DFT results

the SrN(001) surface (C2/m, No. 12) (13.3 Å film) was studied in SevenNet-0 (machine-learned potential), where its specific surface energy equals 0.32 J m⁻².
the La2SbSe(11-20) surface (R-3m, No. 166) (6.6 Å film) was studied in HSE (remark: doubtful: it includes the strain energy of another functional's geometry), where its specific surface energy equals 0.94 J m⁻².
Within HSE, the Ba2MnB2O6(100) surface (C2/m, No. 12) (12.5 Å film) (remark: not the ground state) is found to have a specific surface energy of 0.68 J m⁻².
As substituting for Cr in rock-salt CrN (Fm-3m) (1 in 16) was studied in HSE (remark: not the ground state), where its density of states within about 0.4 eV of the Fermi energy equals 0.078 states/eV per atom, its spin polarization near the Fermi level equals -0.56 %, its total magnetic moment per cell equals 43.47 μ_B and its highest spin magnetic moment among all atomic sites equals 2.628 μ_B.
Within PBEsol+SOC, substitutional In on the Ni site in Ca2NiN2 (I4/mmm, No. 139) (1 in 6) is found to have a highest spin magnetic moment among all atomic sites of 0.917 μ_B and a maximum absolute local orbital moment of 0.102 μ_B.
Within vdW-DF3-opt2, a neutral Sn-site vacancy (next to 6 Te) in Sn3Ge3STe5 (P1, No. 1) (24-atom cell, from the pure elements) is found to have an E_f of 0.99 eV.
the Sc3SbSe2(010) surface (C2/c, No. 15) (5.9 Å film) was studied in r²SCAN, where its density of states within about 0.2 eV of the Fermi energy equals 0.457 states/eV per atom.
Within HSE, ordered Sn0.25Ge0.75Se0.125Te0.875 (P1, No. 1) is found to have a theoretical largest energy gap near the Fermi level of 0.628 eV and a theoretical E_gap (HOMO-LUMO) of 0.628 eV.
LaAg2O4 (I41/a) was studied in r²SCAN, where its unit-cell parameter a equals 6.089 Å and its lattice parameter c equals 10.41 Å.
Ni2GaP (P21/c, No. 14) was studied in r²SCAN, where its unit-cell parameter a equals 6.840 Å, its lattice constant b equals 5.595 Å, its lattice parameter c equals 5.185 Å, its crystal density equals 7.300 g/cm^3, its mean distance to the closest neighbouring atom equals 2.252 Å and its conventional unit-cell parameter β equals 90.39 deg.
Within MGGAC, Lu substituting for Sr in Sr2SnO4 (P42/ncm) (1 in 8) is found to have a theoretical largest energy gap near the Fermi level of 3.529 eV and a theoretical E_gap (HOMO-LUMO) of 0.000 eV. Experimentally, undoped Sr2SnO4 (Cmce) has an optical gap of 4.6 eV (roughly, at an unstated temperature, by optical absorption).
Within HSE, neutral interstitial Ga in SrLaGa2 (P-1, No. 2) (32-atom cell) is found to have a density of states within about 0.4 eV of the Fermi energy of 0.482 states/eV per atom.